Simulation summary

When SrCdCo2F8 (Cmmm) is calculated with r2SCAN+U, the calculated band gap is 3.54 eV. When NdSmBr3 (C2/m) is calculated with DFT-HSE06 (remark: 4f levels left out), the calculated band gap is 1.00 eV. When Sc2ZrCo2 (P4/mbm) is calculated with DFT-r2SCAN, the calculated band gap is 0.00 eV. We ran DFT-HSE06 on CaCu2F9 (P321) and found that its calculated band gap is 0.82 eV. We ran DFT-HSE06 on BaSc2Bi2O (P4/mmm) and found that its calculated band gap is 0.00 eV. We ran DFT-HSE06 on CrN2Se2 (C2/m) and found that its calculated band gap is 0.00 eV. We ran DFT-HSE06 on Mg2PtSi (P6_3/mmc) and found that its calculated band gap is 0.00 eV. We ran DFT-HSE06 on Li2NiTiO4 (P2/m) and found that its calculated band gap is 3.14 eV. We ran DFT-HSE06 on C13H12N2O4S2 (P-1) and found that its calculated band gap is 2.88 eV. When K3CeNp3S8 (R-3m) is calculated with DFT-HSE06, the calculated band gap is 0.00 eV. When Cr6NiRh5 (Immm) is calculated with DFT-r2SCAN, the calculated band gap is 0.00 eV. We ran DFT-HSE06 on NaCd4P3 (R-3m) and found that its calculated band gap is 0.65 eV. When NaCd4P3 (R-3m) is measured, the band gap is 1.0 eV (nanostructure, diffuse reflectance).